DFT results

InAlN2 [R3m, no. 160], uniaxially strained by +0.8% along [0001] | revTPSS | volume per atom 13 Å3/atom
MgCd2HgO4 [R3m, no. 160] | DFT (LDA) | volume per atom 15 Å3/atom
CaIn2Si2 [P4mm, no. 99], biaxial ε∥ = +1%, (001) plane | DFT-r2SCAN | volume per atom 28 Å3/atom
HfVO4 [I41md, no. 109] | SevenNet-0 (machine-learned potential) | volume per atom 12 Å3/atom
HfTa2 [Fd-3m, no. 227] | revPBE | volume per atom 20 Å3/atom
Sc2Ru3Cu3C2 [P-4m2, no. 115] | PET-MAD-S 1.6 (machine-learned potential) | volume per atom 13 Å3/atom
CdInAlO4 [R3m, no. 160], uniaxially strained by -1.5% along [0001] | DFT-PBEsol | volume per atom 12 Å3/atom
Pb2SnNb3O9 [P-3m1, no. 164], uniaxially strained by -2% along [11-20] | DFT-PBEsol | volume per atom 13 Å3/atom
Ni3Cu3Al2 [R-3m] | DFT-r2SCAN | volume per atom 11 Å3/atom
Ba2SbTaO6 [R-3, no. 148] | MACE-MPA-0 (machine-learned potential) | volume per atom 16 Å3/atom
Ge5Si3 [P3m1, no. 156], uniaxially strained by -2.4% along [0001] | Tersoff (force field) | volume per atom 21 Å3/atom
HgZnS2 [P3m1, no. 156], at 2 gigapascals | PET-OMat-S (machine-learned potential) | volume per atom 23 Å3/atom
CuAu-ordered Ga2AsSb [P-4m2, no. 115] | DFT-PBEsol | volume per atom 26 Å3/atom
La2CrO4 [I4/mmm, no. 139] | PET-OMat-S (machine-learned potential) | volume per atom 14 Å3/atom
CoPd3Cu2Sn6 [P-3m1] | DFT-PBEsol | volume per atom 19 Å3/atom
willemite-II Si3N4 [I-43d, no. 220], biaxial ε∥ = -1%, (001) plane | DFT (LDA) | volume per atom 9 Å3/atom; vs measured: unstrained Si3N4 (P63/m): volume 10.42 Å³/atom (diffraction)